Simulation summary

KCu2CoF7 (C2/c)
functional: DFT (r2SCAN)
calculated lowest unoccupied minus highest occupied band energy on the Brillouin-zone sampling grid (can exceed the band gap, 0 if smaller than 0.1 eV): 0.29 eV

RbCdF3 (rubidium cadmium trifluoride) (Pm-3m)
functional: DFT (LDA)
heat of formation: -2.59 eV per atom

α-silicon nitride, -1.6% biaxial strain in the (10-10) plane
functional: DFT (PBE)
calculated band-gap energy: 4.49 eV
expt.: unstrained Si3N4 (P31c): optical gap = 5.6 eV (powder, diffuse reflectance edge)

wurtzite indium(III) nitride, +1.5% uniaxial strain along [0001]
functional: PET-OMat-S (machine-learned potential)
volume: 16.2 Å³ per atom
expt.: unstrained InN (P63mc): volume = 15.39 Å³/atom (diffraction)

SnGe (Pmma), +0.75% shear strain between [100] and [010]
functional: DFT (PBE)
strain energy: 0.105 meV/atom
shear stress: 0.149 GPa

ordered Zr0.5Ti0.5O2 (I-4m2), +2.4% uniaxial strain along [110]
functional: rigid-ion Morse (force field)
volume: 13.0 Å³ per atom

YP (yttrium monophosphide) (Fm-3m)
functional: DFT (PBE)
density of states within about 0.2 eV of the Fermi energy: 0.106 states/eV per atom
modulus of rigidity (Hill average): 59.17 GPa
aggregate Young's modulus Y (VRH): 144.3 GPa
c11: 199.9 GPa
c12: 28.81 GPa
c44: 46.05 GPa

ZrMoCS (P-6m2)
functional: DFT (PBE)
volume: 14.2 Å³ per atom

TaW3N4 (Pmm2)
functional: DFT (PBEsol)
volume: 10.2 Å³ per atom

InBSb2 (P3m1), +1.6% biaxial strain in the (11-20) plane
functional: DFT (PBEsol)
lattice parameter along the a axis: 4.078 Å
c-axis length: 7.257 Å
density ρ: 5.964 g cm⁻³
mean NN distance: 2.438 Å
shortest center-to-vertex distance in the In coordination polyhedron: 2.740 Å
distance from indium to the furthest atom in its first coordination sphere: 2.838 Å

LaBiAl2O6 (P4/mmm)
functional: SevenNet-l3i5 (machine-learned potential)
remark: without LO-TO splitting
highest-frequency Γ mode without LO–TO splitting: 681 cm-1

ordered In0.5Ga0.5S (P-6m2)
functional: HSE06@PBE
calculated band-gap energy: 1.75 eV

SnGeSb4Se8, sheet
functional: r2SCAN+rVV10
calculated minimum direct band gap: 0.375 eV

CaMg2Ni9 (R-3m)
functional: DFT (PBE)
volume: 13.3 Å³ per atom

trigonal tellurium
functional: DFT (LDA)
remark: doubtful
c44: 55.46 GPa
ν_VRH: 0.245
polycrystalline longitudinal sound velocity: 3.494 km/s
speed of sound (shear waves, polycrystal): 2.030 km/s
Debye temperature from elastic constants: 211.7 K
expt.: C44 = 31.8 GPa (single crystal), Poisson's ratio = 0.33 (hexagonal), longitudinal speed of sound = 2610 m/s, transverse speed of sound = 1.41 km/s (polycrystal, 98% dense, ultrasonic pulse-echo), Debye temperature = 152 K (calorimetric, handbook value)

bcc molybdenum, at 20 GPa
functional: LDA (VWN)
calculated band-gap energy: 0.00 eV
expt.: Mo (Im-3m) at ambient pressure: band gap = 0 eV (a metal, no gap)